Simulation summary

cubic Laves phase Co2Hf, +1% strain applied along the [001] axis / PET-OMat-S (machine-learned potential) / energy relative to the unstrained cell 0.661 meV/atom / uniaxial stress, positive in tension 1.584 GPa
Ba2In2O5 (Ima2) / DFT (PBEsol) / volume 17 Å³ per atom [lab value: volume = 16.97 Å³/atom (diffraction)]
Ga4CdZnO8 (F-43m), at p = 5 GPa / HSE06@PBE / calculated smallest direct gap 3.784 eV
KBiF6 (P42/mcm) / SevenNet-l3i5 (machine-learned potential) / energy of formation -2.3 eV per atom
TaW2MoN4 (P3m1) / PW91 (remark: doubtful: it includes the strain energy of another functional's geometry) / energy of formation -0.5 eV per atom
Ca6P3Br2Cl (P31m) / r2SCAN meta-GGA (remark: doubtful) / hole mass (harmonic mean over directions) 1.256 m_e
Nb2Zr3O10 (C2/m), -2.4% strain applied along the [100] axis / DFT (PBEsol) / energy relative to the unstrained cell 3.217 meV/atom / uniaxial stress, positive in tension -4.174 GPa
ordered GeS0.375Se0.625 (P2/m) / HSEsol (remark: doubtful: the step to a band edge, which was taken from another method's bands, may not hold here) / calculated band gap 0.0 eV
Al8Cu2Ni5Ir (Cmmm), -1.2% strain applied along the [100] axis / DFT (PBEsol) / density of states within about 0.4 eV of the Fermi level 0.356 states/eV per atom / energy relative to the unstrained cell 0.377 meV/atom / uniaxial stress, positive in tension -1.119 GPa
AlB5N6 (Amm2) / GFN1-xTB (tight binding) (remark: doubtful: it relaxed to a cell whose proportions differ from the given one's by over 8%) / volume 11 Å³ per atom
Pb3C2Ge (P3m1) / PET-OMat-S (machine-learned potential) / lowest optical phonon at the zone centre (negative if imaginary) 32.51 cm⁻¹
TiYAl2O6 (P4/mmm) / MACE-MPA-0 (machine-learned potential) / elastic constant C44 75.56 GPa / Poisson's ratio (Hill average) 0.281 / longitudinal speed of sound in a polycrystal 8.517 km/s / transverse speed of sound in a polycrystal 4.699 km/s / elastic Debye temperature 725.1 K
Ga4ZnHgS8 (C2) / PET-OMAD-S (machine-learned potential) (remark: without LO-TO splitting) / top optical phonon 353 cm⁻¹
Ba3Sn2 (P43212), -0.5% uniaxial strain along [001] / HSE06@PBE / calculated smallest direct gap 1.000 eV
ordered ZrSi0.5Ge0.5 (Pmmm) / PET-MAD-S 1.6 (machine-learned potential) (remark: without LO-TO splitting) / top optical phonon 308 cm⁻¹
Ti3C2Si (P63/mmc), (11-20) in-plane biaxial strain of +0.75% / DFT (PBE) / lattice constant a 3.088 Å / lattice constant c 17.86 Å / density 4.433 g/cm³ / mean distance to the nearest neighbour 2.215 Å / shortest distance from C to its first shell of neighbours 2.093 Å / longest distance from C to its first shell of neighbours 2.204 Å [lab value: unstrained Ti3C2Si (312 MAX phase, P63/mmc): a = 3.067, c = 17.671 Å; unstrained Ti3C2Si (P63/mmc): density = 4520 kg/m³, or 4.52 g/cm³]
spinel nickel germanate, +1.5% biaxial strain in (001), no Poisson relaxation / DFT-LDA / calculated band gap 0.4 eV
LiCuVO4 (Imma), -3% biaxial strain in the (010) plane / MACE-MPA-0 (machine-learned potential) / volume 10 Å³ per atom [lab value: unstrained LiCuVO4 (Imma): volume = 10.29 Å³/atom (diffraction)]
GaAlNP (Pmm2), +2% biaxial strain in the (001) plane, other dimensions held / DFT (PBEsol) (remark: doubtful) / density of states within about 0.2 eV of the Fermi level 0.033 states/eV per atom
SnTa3S6 (P63/mcm) / revPBE / calculated band gap 0.0 eV
SnCu3 (P63/mmc), at p = 3 GPa / WC (remark: doubtful: it includes the strain energy of another functional's geometry) / enthalpy relative to the Pmmn structure -2.390 meV/atom
NiCo2RuSi4 (R-3m), -3.6% strain applied along the [11-20] axis / DFT (PBEsol) / density of states within about 0.2 eV of the Fermi level 0.400 states/eV per atom
PtRuBe2 (P4/mmm), at p = 4 GPa / r2SCAN+rVV10 / volume 11 Å³ per atom
NiPtFe2 (I4/mmm) / MACE-MPA-0 (machine-learned potential) (remark: without LO-TO splitting) / top optical phonon 224 cm⁻¹